{"compound": "BaHCl3", "space_group": "P21/c", "method": "DFT-HSE06", "calculated minimum direct band gap [eV]": 6.84}
{"compound": "CdAg2SiSe2S2", "space_group": "C2", "method": "DFT-HSE06", "calculated minimum direct band gap [eV]": 1.85, "calculated band gap in the presence of spin-orbit coupling [eV]": 1.69}
{"compound": "ZnNa2GeO4", "space_group": "Pc", "method": "DFT-HSE06", "calculated minimum direct band gap [eV]": 4.62, "calculated band gap in the presence of spin-orbit coupling [eV]": 4.53, "calculated density [g/cm3]": 3.84, "energy relative to competing phases [meV per atom]": -25}
{"compound": "huntite-type LaSc3B4O12", "method": "DFT-r2SCAN", "calculated minimum direct band gap [eV]": 4.89}
{"compound": "Al2CaSe2S2", "space_group": "Fddd", "method": "DFT-HSE06", "calculated minimum direct band gap [eV]": 4.23, "calculated band gap in the presence of spin-orbit coupling [eV]": 4.07, "calculated density [g/cm3]": 3.19, "energy relative to competing phases [meV per atom]": 0}
{"compound": "Ca5In2Sb6", "space_group": "Pbam", "method": "DFT-HSE06", "calculated minimum direct band gap [eV]": 0.63, "calculated band gap in the presence of spin-orbit coupling [eV]": 0.54, "experiment": "band gap 0.64 eV (orthorhombic), optical gap 0.64 eV (Ca5Ga2As6 type, optical absorption)"}
{"compound": "layered perovskite Ta2LaRbO7", "method": "DFT-HSE06", "calculated minimum direct band gap [eV]": 4.07, "calculated band gap in the presence of spin-orbit coupling [eV]": 3.86, "calculated density [g/cm3]": 6.84, "energy relative to competing phases [meV per atom]": 16, "experiment": "optical gap 3.88 eV (roughly, at an unstated temperature, from a Tauc plot, on a powder)"}
{"compound": "aluminum telluride (Al2Te3)", "space_group": "Cc", "method": "DFT-HSE06", "calculated minimum direct band gap [eV]": 2.25, "experiment": "Al2Te3 (hexagonal, P63mc): band gap 2.2 eV"}
{"compound": "Sn2La2O7 pyrochlore", "method": "HSEsol", "calculated minimum direct band gap [eV]": 4.59, "calculated band gap in the presence of spin-orbit coupling [eV]": 4.58, "calculated density [g/cm3]": 6.95, "energy relative to competing phases [meV per atom]": -120, "experiment": "optical gap 3.93 eV (cubic, hydrothermal powder, 13 nm crystallites, from absorption edge, UV-vis diffuse reflectance), band gap 4.3 eV (pyrochlore)"}
{"compound": "Bi2AsSe2", "space_group": "C2/m", "method": "DFT-HSE06", "calculated minimum direct band gap [eV]": 0.54}
{"compound": "Mn2Mo3O8", "space_group": "P63mc", "method": "DFT-r2SCAN", "calculated minimum direct band gap [eV]": 1.16}
{"compound": "Si2BAs", "space_group": "R3m", "method": "r2SCAN+rVV10", "calculated minimum direct band gap [eV]": 0.95, "calculated band gap in the presence of spin-orbit coupling [eV]": 0.27}
{"compound": "Hg2Ge2AsP3", "space_group": "C2", "method": "DFT-HSE06", "calculated minimum direct band gap [eV]": 0.50, "calculated band gap in the presence of spin-orbit coupling [eV]": 0.48, "calculated density [g/cm3]": 6.43, "energy relative to competing phases [meV per atom]": 10}
{"compound": "erbium tantalum oxide (ErTa3O9)", "space_group": "P21/m", "method": "DFT-HSE06", "remark": "4f levels left out", "calculated minimum direct band gap [eV]": 4.29, "calculated band gap in the presence of spin-orbit coupling [eV]": 4.06}
{"compound": "HgCd4Te5", "space_group": "R3m", "method": "DFT-HSE06", "calculated minimum direct band gap [eV]": 1.02, "experiment": "HgCd4Te5 (alloy, F-43m): band gap 1.05 eV (300 K, optical transmission)"}
{"compound": "Y4Al2O9", "space_group": "P21/c", "method": "DFT-HSE06", "calculated minimum direct band gap [eV]": 6.09, "calculated band gap in the presence of spin-orbit coupling [eV]": 6.04, "calculated density [g/cm3]": 4.53, "energy relative to competing phases [meV per atom]": 13, "experiment": "density 4.497 g/cm³ (ceramic, 99.5% dense, spark plasma sintered at 1800 C, Archimedes)"}
{"compound": "Na4TiO4", "space_group": "Cmcm", "method": "DFT-HSE06", "calculated minimum direct band gap [eV]": 4.87}
{"compound": "TiLaSbO6", "space_group": "P312", "method": "DFT-HSE06", "calculated minimum direct band gap [eV]": 4.88, "calculated band gap in the presence of spin-orbit coupling [eV]": 4.74, "calculated density [g/cm3]": 5.51, "energy relative to competing phases [meV per atom]": -13}
{"compound": "wurtz-stannite CdAg2SiS4", "method": "DFT-HSE06", "calculated minimum direct band gap [eV]": 2.23, "experiment": "band gap 2.56 eV (powder, diffuse reflectance)"}
{"compound": "orthorhombic W3In2O12", "method": "DFT-HSE06", "calculated minimum direct band gap [eV]": 6.25, "calculated density [g/cm3]": 4.98, "energy relative to competing phases [meV per atom]": -36}
{"compound": "SiSe", "space_group": "C2/m", "method": "DFT-HSE06", "calculated minimum direct band gap [eV]": 0.66}
{"compound": "cubic antiperovskite K3OBr", "method": "DFT-HSE06", "calculated minimum direct band gap [eV]": 2.20}
{"compound": "calcium beryllium nitride (Ca2BeN2)", "space_group": "C2/m", "method": "DFT-HSE06", "calculated minimum direct band gap [eV]": 2.28}
{"compound": "lutetium molybdenum oxide (LuMoO4)", "space_group": "P-1", "method": "DFT-HSE06", "calculated minimum direct band gap [eV]": 2.09, "calculated density [g/cm3]": 7.33, "energy relative to competing phases [meV per atom]": 86}
{"compound": "neodymium protactinium oxide (NdPa2O6)", "space_group": "P-3m1", "method": "DFT-HSE06", "remark": "4f levels left out", "calculated minimum direct band gap [eV]": 0.95}
{"compound": "lead vanadium oxide (Pb3V2O8)", "space_group": "R-3m", "method": "DFT-HSE06", "calculated minimum direct band gap [eV]": 4.36}
{"compound": "Cs4BaCl6", "space_group": "R-3c", "method": "DFT-HSE06", "calculated minimum direct band gap [eV]": 6.26}
{"compound": "SnGe2O6", "space_group": "C2/c", "method": "DFT-HSE06", "calculated minimum direct band gap [eV]": 4.33}
{"compound": "scandium indium selenide (ScInSe2)", "space_group": "R-3m", "method": "DFT-HSE06", "calculated minimum direct band gap [eV]": 1.46, "calculated band gap in the presence of spin-orbit coupling [eV]": 0.46}
{"compound": "BiMg2O6As", "space_group": "Cmcm", "method": "DFT-HSE06", "calculated minimum direct band gap [eV]": 4.87}
{"compound": "InCdON", "space_group": "Pca21", "method": "DFT-HSE06", "calculated minimum direct band gap [eV]": 0.68, "calculated band gap in the presence of spin-orbit coupling [eV]": 0.68}
{"compound": "GdB2O5H", "space_group": "P21/c", "method": "DFT-HSE06", "calculated minimum direct band gap [eV]": 6.91}